Sr2FeBiO6 in P4/mmm / SevenNet-l3i5 (machine-learned potential) / frequency of the lowest Γ-point optical mode (negative values denote imaginary frequencies): -91.45 cm^-1
W7Co in Cmmm / EAM (force field) (remark: without LO-TO splitting) / ω_max(Γ): 238 cm^-1
zincblende gallium(III) phosphide, biaxial ε_∥ = -2%, (110) plane / LDA / harmonic average of the effective mass of holes over crystal directions: 0.209 m_0 / E_strained − E_unstrained: 9.856 meV per atom / avg. in-plane stress (+ = tension): -4.080 GPa; vs experiment: unstrained GaP (F-43m): hole mass 0.6 m_e (weighted average)
CdHgSe2 in P-4m2, +1% equibiaxial strain in (001), other strain components zero / SevenNet-l3i5+D3(BJ) (machine-learned potential) / frequency of the lowest Γ-point optical mode (negative values denote imaginary frequencies): 26.99 cm^-1
LiOsO3 in R-3c / PBEsol / density of states N(E) averaged over approximately E_F ± 0.2 eV: 0.547 states/eV per atom
LiSrGaP2 in I-4m2, -1% [110] uniaxial strain / HSE06@PBE / computed minimum vertical band gap: 1.603 eV
ε-iron monosilicide / TPSS (remark: doubtful: it includes the strain energy of another functional's geometry) / ΔH_f: -0.58 eV per atom; vs experiment: formation enthalpy -0.412 eV/atom (298 K)
SnSi2Ge3 in Imm2, -1% [010] uniaxial strain / HSE06@PBE / computed electronic band gap: 0.83 eV
In2GaAlO6 in R3 / MACE-MPA-0 (machine-learned potential) / Hill-averaged shear modulus G_H: 79.49 GPa / Hill-averaged Young's modulus: 207.9 GPa / C11: 314.4 GPa / C12: 152.3 GPa / C13: 109.7 GPa / C33: 262.9 GPa
HfSSe in Pm / PBE+D3(BJ) / electron effective mass: 0.45 m_0
rutile MgF2 in P42/mnm / r2SCAN+D3(BJ) / V/N: 10.7 Å^3/atom; vs experiment: volume 10.88 Å³/atom (diffraction)
TaMo2CuAl7 in Cm / PET-OMAD-S (machine-learned potential) (remark: without LO-TO splitting) / ω_max(Γ): 382 cm^-1